{"formula": "Na2LiAlH6", "sg": "Fm-3m", "xc": "r²SCAN shifted to the HSE06 gap", "long-wavelength refractive index": 1.80, "ε_∞": 3.23, "refractive index at 589 nm": 1.84, "Abbe no.": 26, "threshold energy for direct absorption of 1 per micrometer [eV]": 4.81, "calculated offset of the absorption onset above the band gap [eV]": 1.01}
{"formula": "CrTaNbO6", "sg": "P42nm", "xc": "r²SCAN+U shifted to the HSE06 gap", "long-wavelength refractive index": 2.56, "ε_∞": 6.57, "refractive index at 589 nm": 2.83, "zero-frequency electronic birefringence Δn(0)": 0.269, "birefringence at a wavelength of 589 nm": 0.902, "threshold energy for direct absorption of 1 per micrometer [eV]": 1.56}
{"formula": "TaCsCl₂F₄", "sg": "P4₂/mcm", "xc": "r²SCAN shifted to the HSE06 gap", "long-wavelength refractive index": 1.57, "ε_∞": 2.46, "refractive index at 589 nm": 1.59, "zero-frequency electronic birefringence Δn(0)": 0.061, "birefringence at a wavelength of 589 nm": 0.070, "Abbe no.": 39}
{"formula": "Cs3HgMn2Cl9", "sg": "R-3m", "xc": "r²SCAN+U+rVV10 shifted to the HSE06 gap", "long-wavelength refractive index": 1.79, "ε_∞": 3.20, "refractive index at 589 nm": 1.82, "zero-frequency electronic birefringence Δn(0)": 0.021, "birefringence at a wavelength of 589 nm": 0.022, "Abbe no.": 35}
{"formula": "Y₃InSe₆ (yttrium indium selenide)", "sg": "Cmc2₁", "xc": "r²SCAN+rVV10 shifted to the HSE06 gap", "long-wavelength refractive index": 2.64, "ε_∞": 6.96, "refractive index at 589 nm": 2.87, "zero-frequency electronic birefringence Δn(0)": 0.101, "birefringence at a wavelength of 589 nm": 0.123, "threshold energy for direct absorption of 1 per micrometer [eV]": 2.65}
{"formula": "AgC₃O₂N₄H₃", "sg": "P1̄", "xc": "r²SCAN+rVV10 shifted to the HSE06 gap", "long-wavelength refractive index": 1.77, "ε_∞": 3.14, "refractive index at 589 nm": 1.80, "zero-frequency electronic birefringence Δn(0)": 0.249, "birefringence at a wavelength of 589 nm": 0.263, "Abbe no.": 39}
{"formula": "Rb₄BiF (rubidium bismuth fluoride)", "sg": "Cmcm", "xc": "r²SCAN+rVV10 shifted to the HSE06 gap", "long-wavelength refractive index": 2.57, "ε_∞": 6.59, "refractive index at 589 nm": 2.57, "zero-frequency electronic birefringence Δn(0)": 0.056, "birefringence at a wavelength of 589 nm": 0.340, "threshold energy for direct absorption of 1 per micrometer [eV]": 0.85}
{"formula": "Nb₁₂WO₃₃ (niobium tungsten oxide)", "sg": "C2", "xc": "r²SCAN shifted to the HSE06 gap", "long-wavelength refractive index": 2.18, "ε_∞": 4.77, "refractive index at 589 nm": 2.26, "zero-frequency electronic birefringence Δn(0)": 0.053, "birefringence at a wavelength of 589 nm": 0.059, "Abbe no.": 21}
{"formula": "calcium titanium oxide (CaTiO₃)", "sg": "R3̄", "xc": "r²SCAN shifted to the HSE06 gap", "long-wavelength refractive index": 2.03, "ε_∞": 4.13, "refractive index at 589 nm": 2.08, "zero-frequency electronic birefringence Δn(0)": 0.121, "birefringence at a wavelength of 589 nm": 0.135, "Abbe no.": 31, "measured": "CaTiO3 (Pnma): electronic permittivity = 5.7 (single crystal, infrared reflectivity fit); CaTiO3 (perovskite, Pnma): refractive index = 2.34 (at 589 nm), size of the birefringence = 0.017 (at 589 nm)"}
{"formula": "Ag₃HfF₉ (silver hafnium fluoride)", "sg": "Cc", "xc": "r²SCAN shifted to the HSE06 gap", "long-wavelength refractive index": 2.27, "ε_∞": 5.16, "refractive index at 589 nm": 1.05, "zero-frequency electronic birefringence Δn(0)": 0.320, "birefringence at a wavelength of 589 nm": 0.649, "threshold energy for direct absorption of 1 per micrometer [eV]": 1.24}
{"formula": "SrZn2Br6", "sg": "C2/c", "xc": "r²SCAN+rVV10 shifted to the HSE06 gap", "long-wavelength refractive index": 1.82, "ε_∞": 3.30, "refractive index at 589 nm": 1.86, "zero-frequency electronic birefringence Δn(0)": 0.029, "birefringence at a wavelength of 589 nm": 0.032, "Abbe no.": 31}
{"formula": "Rb₃MnCl₇ (rubidium manganese chloride)", "sg": "P4/mbm", "xc": "r²SCAN+U+rVV10 shifted to the HSE06 gap", "long-wavelength refractive index": 1.92, "ε_∞": 3.68, "refractive index at 589 nm": 2.17, "zero-frequency electronic birefringence Δn(0)": 0.021, "birefringence at a wavelength of 589 nm": 0.209, "threshold energy for direct absorption of 1 per micrometer [eV]": 1.90}